[PBE+D3(BJ)] InAl7N8 (P4/mmm), +3% biaxial strain in the (001) plane, other dimensions held: theoretical smallest direct gap = 2.824 eV
[PET-OMAD-S (machine-learned potential)] Cu₂GaBSe₄ (I4̄, no. 82): volume = 18.9 Å³/atom
[PBE] Ga5AlNAs5 (Pm): formation energy = -0.29 eV/atom
[PBE] GaAlO₃ (gallium aluminum oxide) (R3c, no. 161), -1.6% biaxial strain parallel to (0001): strain normal to the (0001) plane = 0.959 %
[WC] CoFe intermetallic (Cmmm, no. 65), +3% [100] uniaxial strain: magnetic moment = 2.16 μB/atom [lab value: unstrained CoFe (Pm-3m): saturation moment per atom 2.5 μB (0 K)]
[PET-OMat-S (machine-learned potential)] Ga4SbAs3 (I-42m): volume = 25.3 Å³/atom
[mBJ] Cd₂Mg₂ZnTe₅ (cadmium magnesium zinc telluride) (R3m, no. 160): hole mass (harmonic mean over directions) = 0.421 m_e
[r2SCAN] ordered Si₀.₅Ge₀.₅ (P6₃mc, no. 186), initial structure: P63mc (remark: doubtful: it includes the strain energy of another functional's geometry): formation energy = 0.04 eV/atom
[AM05] rocksalt ZrN (remark: without LO-TO splitting): highest zone-center phonon = 497 cm-1
[PBE+D3(BJ)] ReSTe (R3m, no. 160): volume = 19.3 Å³/atom [lab value: ReSTe (F-43m): volume 21.11 Å³/atom (296 K, diffraction)]
[r2SCAN] rocksalt HfN (Fm3̄m, no. 225) (remark: without LO-TO splitting): highest zone-center phonon = 499 cm-1
[PET-MAD-S 1.6 (machine-learned potential)] In₂AlAs₃ (indium aluminum arsenide) (I4̄m2, no. 119), keeping the In₂AlP₃ lattice: elastic constant C44 = 39.93 GPa, Poisson's ratio (Hill average) = 0.362, longitudinal speed of sound in a polycrystal = 4.835 km/s, transverse speed of sound in a polycrystal = 2.250 km/s, elastic Debye temperature = 262.0 K
[PET-OMAD-S (machine-learned potential)] In₅AlP₆ (indium aluminum phosphide) (P4̄m2, no. 115), at p = 1.5 GPa: volume = 24.0 Å³/atom
[r²SCAN0] Pb2ZrTiO6 (P4mm): theoretical smallest direct gap = 4.315 eV
[SevenNet-l3i5 (machine-learned potential)] PbCd₄S₅ (lead cadmium sulfide) (C2/m, no. 12) (remark: without LO-TO splitting): highest zone-center phonon = 250 cm-1
[PET-OMAD-S+D3(BJ) (machine-learned potential)] ordered In₀.₇₅Ga₀.₂₅Se (P3m1, no. 156) (remark: without LO-TO splitting): highest zone-center phonon = 261 cm-1